Simulation summary

At the PBE level, Ga1 N8 Sc1 Y6 in C2/m, No. 12 shows a calculated smallest direct gap of 0.626 eV.
According to AM05, Al4 As3 P1 in Pmm2, No. 25 has an energy of formation of -0.44 eV/atom.
At the r2SCAN level, Ba2 O6 Sn1 Ti1 in P4/mmm, No. 123 shows a lattice constant a of 5.744 Å, a lattice constant c of 4.079 Å, a density of 6.630 g/cm³ and a mean distance to the nearest neighbour of 2.176 Å.
At the PET-OMat-S (machine-learned potential) level, Co2 Ni1 Pt1 in I4/mmm, No. 139 (remark: without LO-TO splitting) shows a top optical phonon of 241 cm-1.
According to r2SCAN, AgCu2Sn in Pm has an energy of formation of 0.08 eV/atom.
At the WC level, InAlNSb in R3m (remark: doubtful) shows a mean Fermi velocity of 3.980 10⁵ m/s.
At the HSE06@PBE level, Li2ZrN2 in P-3m1 (+1.5% uniaxial strain along [11-20]) shows a calculated smallest direct gap of 3.734 eV.
According to PBE, niobium metal in Fm-3m, No. 225 has a calculated band gap of 0.00 eV. When Nb (Im-3m) is measured, the band gap is 0 eV (a metal, no gap).
According to PBE, Mn1 O4 V1 in Cmmm, No. 65 ((001) biaxial strain, ε = +2%) has a largest spin moment on one atom of 2.855 μB and a mean in-plane stress, positive in tension of 6.537 GPa.
At the mBJ level, Ga1 In3 O6 in R3, No. 146 shows a calculated band gap of 3.10 eV.
According to PET-MAD-S 1.6 (machine-learned potential), Al2 B1 N5 Y2 in R3m, No. 160 has a volume of 12.6 Å³/atom.
According to PBEsol, Hf1 Mo1 N2 in P-3m1, No. 164 ((0001) biaxial strain, ε = -1%) has a mean Fermi velocity of 3.975 10⁵ m/s.
At the LDA level, I2 Ni2 O1 S1 in Pmm2, No. 25 (shear strain of +3.6% between the [010] and [001] directions) shows a density of states within about 0.2 eV of the Fermi level of 0.546 states/eV per atom.
According to r2SCAN, Ge8 S3 Se5 in C2/m, No. 12 (P = 1 GPa) has a calculated band gap of 0.00 eV.
According to HSE06, disilicon dinitride oxide in Cmc21, No. 36 ((010) biaxial strain, ε = -1.5%) has a calculated smallest direct gap of 6.703 eV.
At the PET-OMAD-S (machine-learned potential) level, Al2 In1 N6 Sc3 in P3m1, No. 156 (P = 8 GPa) shows a lowest optical phonon at the zone centre (negative if imaginary) of 95.60 cm⁻¹.
According to PBE+D3(BJ), Mo1 S1 Se1 in P-6m2, No. 187 ((0001) biaxial strain, ε = +2.4%) has a lattice constant a of 3.286 Å, a lattice constant c of 12.28 Å, a density of 5.986 g/cm³, a mean distance to the nearest neighbour of 2.480 Å, a shortest distance from Mo to its first shell of neighbours of 2.433 Å and a longest distance from Mo to its first shell of neighbours of 2.528 Å.
At the PBEsol level, Ho1 Ni1 Sb1 in F-43m, No. 216 shows a net moment of 1.29 μB/atom.
According to TPSS, Hf1 Pd2 Si4 Ta1 in Pm, No. 6 (ε_biax = +2% in the (100) plane, all other strains zero) has a density of states within about 0.2 eV of the Fermi level of 0.317 states/eV per atom.
According to PBE+D3(BJ), Bi2 S1 Sb2 Te5 in C2/m, No. 12 has a lattice constant a of 20.06 Å, a lattice constant b of 4.263 Å, a lattice constant c of 7.368 Å, a density of 7.065 g/cm³, a mean distance to the nearest neighbour of 3.011 Å and a β of the conventional cell of 96.66 °.
According to PBE, MgV2O6 in C2/m (at 10 GPa) has a hole mass (harmonic mean over directions) of 2.288 m_e.
According to PET-MAD-S 1.6+D3(BJ) (machine-learned potential), tungsten disulphide in P63/mmc, No. 194 ((0001) biaxial strain, ε = -1.2%) has a volume of 17.6 Å³/atom. Experimentally, unstrained WS2 (P63/mmc) has a volume of 17.68 Å³/atom (diffraction).
According to PBE, C4 Nb1 Ta3 in Pmmm, No. 47 (+0.75% strain applied along the [001] axis) has an energy relative to the unstrained cell of 0.798 meV/atom and a uniaxial stress, positive in tension of 3.594 GPa.
At the LDA level, TaW3S8 in Cm (-1% biaxial strain in the (100) plane) shows a volume of 16.7 Å³/atom.
At the PBE level, Hf3 N4 Ti1 in R-3m, No. 166 (ε_biax = +3% in the (0001) plane, all other strains zero) shows a density of states within about 0.2 eV of the Fermi level of 0.340 states/eV per atom.
According to PBE, Ge3 Ni4 Si1 in Pm, No. 6 has a volume of 13.6 Å³/atom.
At the PBE level, spinel LiTi2O4 in Fd-3m (+1.5% biaxial strain in the (001) plane) shows a density of states within about 0.4 eV of the Fermi level of 0.354 states/eV per atom, an energy relative to the unstrained cell of 2.871 meV/atom and a mean in-plane stress, positive in tension of 2.936 GPa.
According to PET-OMat-S+D3(BJ) (machine-learned potential), S1 Se1 W1 in P-3m1, No. 164 (shear strain of +3% between the [1-100] and [11-20] directions) has an energy relative to the unstrained cell of 4.334 meV/atom and a shear stress of 2.482 GPa.
According to SevenNet-l3i5 (machine-learned potential), CoAg2NiAl4 in I4mm has a shear modulus (Hill average) of 20.87 GPa, a Young's modulus (Hill average) of 59.60 GPa, an elastic constant C11 of 200.1 GPa, an elastic constant C12 of 86.92 GPa, an elastic constant C13 of 129.6 GPa and an elastic constant C33 of 151.8 GPa.
According to PBEsol, Hf1 O8 Si1 Zr2 in C2/m, No. 12 (-2% strain applied along the [100] axis) has a hole mass (harmonic mean over directions) of 2.651 m_e, an energy relative to the unstrained cell of 2.144 meV/atom and a uniaxial stress, positive in tension of -2.825 GPa.
According to PBE, Fe1 Mn1 Ni6 in P4/mmm, No. 123 ((001) biaxial strain, ε = -3.6%) has a net moment of 1.22 μB/atom.
At the LDA level, CoAg2Cu in R3m shows a net moment of 0.38 μB/atom.